compound  symmetry  system  method  result  measured
dolomite MgCaC2O6  R-3  at 8 gigapascals  GGA-PBEsol  mean atomic volume 9.9 Å^3/atom  MgCaC2O6 (R-3) at ambient pressure: volume 10.65 Å³/atom (diffraction)
ZnSiN2  P3m1  -  GLLB-SC  directionally averaged hole effective mass (harmonic mean) 0.730 m_e  -